First-principles data

Na2NiO2 in No. 12, Cu replacing Ni (Cu_Ni), 1 of 7 replaced | r²SCAN | a-axis lattice constant: 5.349 angstrom | lattice constant b: 9.501 angstrom | c-axis length: 2.843 angstrom | average nearest-neighbor distance at the 4-coordinate dopant site: 1.948 angstrom | ΔV/V (per-atom volumes): 0.892 %
PdSe2 in Pa-3 | GGA-PBEsol | V/N: 19.4 Å³/atom [experimental value: PdSe2 (Pbca): volume = 21.20 Å³/atom (diffraction)]
WCrSi4 in Cmmm, (100) surface, 9.0 Å film | GGA-PBEsol (remark: doubtful: it includes the strain energy of another functional's geometry) | surface formation energy: 2.36 J/m^2
MgZnGe2O6 in R3, Ga substituting for Ge (site 2 of 2), 25% Ga | RPBE | net spin magnetization integrated over the cell: 0.999 Bohr magnetons | highest spin moment of any atom: 0.101 Bohr magnetons
AuCu3-type LaSn3, (111)-oriented surface, film 13.7 angstroms in thickness | GGA-PBEsol | average nearest-neighbor distance: 3.268 angstrom | film thickness (nucleus to nucleus): 10.99 angstrom | minimum nearest-neighbour distance: 3.227 angstrom
Zn4SSe3 in R3m, (11-20) surface, 9.8 Å film | r²SCANh | valence band maximum below the vacuum level: 6.38 eV
ordered InP0.6As0.4 in No. 119, (100)-oriented surface, film 8.6 angstroms in thickness | WC (remark: doubtful: it includes the strain energy of another functional's geometry) | surface formation energy: 0.63 J/m^2
NbBiCl in No. 156, two-dimensional (2D) nanosheet, 3 monolayers | r²SCAN (remark: doubtful) | work function φ: 3.85 eV